PBEsol gives ordered ZrS$_{0.5}$Se$_{1.5}$ (space group #5) a volume of 31 Å³ per atom.
PBEsol predicts that ordered In$_{0.2}$Al$_{0.2}$Ga$_{0.6}$Sb (space group #6) has a volume of 30 Å³ per atom.
GFN1-xTB (tight binding) gives ordered Sn$_{0.25}$Ge$_{0.75}$ (space group #160) a volume of 26 Å³ per atom.
PET-MAD-S 1.6 (machine-learned potential) gives Al$_{5}$V$_{2}$ (space group #127) (+1% biaxial strain in the (001) plane) a volume of 16 Å³ per atom.
PBE gives orthorhombic TiLa$_{2}$O$_{5}$ (-2% uniaxial strain along [100]) a volume of 16 Å³ per atom. When unstrained TiLa2O5 (Pnma) is measured, the volume is 15.46 Å³/atom (293 K, diffraction).
PET-MAD-S 1.6 (machine-learned potential) predicts that ZnBe$_{3}$O$_{4}$ (space group #121) (+1.5% biaxial strain in the (001) plane) has a volume of 8 Å³ per atom.
PBEsol+D3 gives Al$_{2}$GaPAs$_{2}$ (space group #156) (+1.5% uniaxial strain along [0001]) a volume of 22 Å³ per atom.
SevenNet-0 (machine-learned potential) predicts that L21 SnCo$_{2}$Ti has a volume of 14 Å³ per atom. In the lab, SnCo2Ti (Fm-3m) shows a volume of 13.91 Å³/atom (diffraction).
MACE-MPA-0 (machine-learned potential) gives Hf$_{2}$BO (space group #166) a volume of 13 Å³ per atom.
LDA gives indium (space group #229) a volume of 25 Å³ per atom. Experimentally, In (I4/mmm) has a volume of 26.02 Å³/atom (diffraction).
PBE gives WIr (space group P4/mmm) a volume of 15 Å³ per atom. In the lab, WIr (Pmma) shows a volume of 14.78 Å³/atom (diffraction).
PBE+D3(BJ) gives In3PAsSb (space group Cm) a volume of 30 Å³ per atom.